Within r2SCAN, CaLa2SiO6 in R-3 is found to have a cell volume per atom of 12 Å3/atom.

Within PBEsol, Al2Sn2Se3S in Fmm2 is found to have a cell volume per atom of 25 Å3/atom.

Within PBEsol, CsBe₂Cl₅ in C2 is found to have a cell volume per atom of 25 Å3/atom.

ordered Sn₀.₅Si₀.₅HfO₄ in Immm was studied in r2SCAN, where its cell volume per atom equals 11 Å3/atom.

Mg₄RhCu₃ in P4/mmm was studied in PET-MAD-S 1.6 (machine-learned potential), where its cell volume per atom equals 15 Å3/atom.

Al₃ScO₆ in R3̄ was studied in MACE-MPA-0 (machine-learned potential), where its cell volume per atom equals 10 Å3/atom.

Y₂InSi in Amm2 was studied in PBEsol, where its cell volume per atom equals 24 Å3/atom.

Within SOGGA, ScHf2N3 in P-3m1 is found to have a cell volume per atom of 11 Å3/atom.

Ca2FeO2F2 in I4/mmm was studied in HSE06, where its cell volume per atom equals 13 Å3/atom.

Within SevenNet-0+D3(BJ) (machine-learned potential), zinc-blende GaAs in F-43m (+2% biaxial strain in the (110) plane) is found to have a cell volume per atom of 23 Å3/atom. Experiment gives unstrained GaAs (F-43m) a volume of 22.59 Å³/atom (diffraction).

Within PET-OMAD-S (machine-learned potential), Al₃PSb₂ in P3m1 is found to have a cell volume per atom of 26 Å3/atom.

Ru₂NiAl₃ in P3̄m1 was studied in r2SCAN, where its cell volume per atom equals 13 Å3/atom.

Within MS2, Ga₃P₂As in P3m1 (under biaxial strain of -1.5% in the (0001) plane) is found to have a cell volume per atom of 21 Å3/atom.

Within HSE06, Mg₂Ti₂Pd in I4/mmm is found to have a cell volume per atom of 18 Å3/atom.

Sr₂CuO₄ in I4/mmm (pressurized to 8 GPa) was studied in SCAN+rVV10, where its cell volume per atom equals 12 Å3/atom.

Within MS0, Sn6SiO8 in F-43m (at 7.5 GPa) is found to have a cell volume per atom of 16 Å3/atom. Experimentally, Sn6SiO8 (P63mc) at ambient pressure has a volume of 18.77 Å³/atom (diffraction).

CaMgZn₂Cd in I4̄m2 was studied in PET-MAD-S 1.6 (machine-learned potential), where its cell volume per atom equals 22 Å3/atom.

Within PBEsol, Lu2TeS in R3m is found to have a cell volume per atom of 22 Å3/atom.

K2NiF4-type calcium orthosilicate (under biaxial strain of +1% in the (100) plane) was studied in PET-OMat-S (machine-learned potential), where its cell volume per atom equals 11 Å3/atom. Measurements on unstrained Ca2SiO4 (P21/c) find a volume of 12.36 Å³/atom (diffraction).

Hf₅BN₄ in I4/m (pressurized to 1.5 GPa) was studied in HSE06, where its cell volume per atom equals 12 Å3/atom.

RhPt in Pmmn was studied in PBEsol, where its cell volume per atom equals 14 Å3/atom.

Hg₇Cu in Fmmm was studied in LDA, where its cell volume per atom equals 21 Å3/atom.

Within r²SCAN+D3(BJ), NbPdGa in Fmm2 is found to have a cell volume per atom of 15 Å3/atom.

Within PBEsol, SrPdSb in P6̄m2 (+2% uniaxial strain parallel to [11̄00]) is found to have a cell volume per atom of 26 Å3/atom.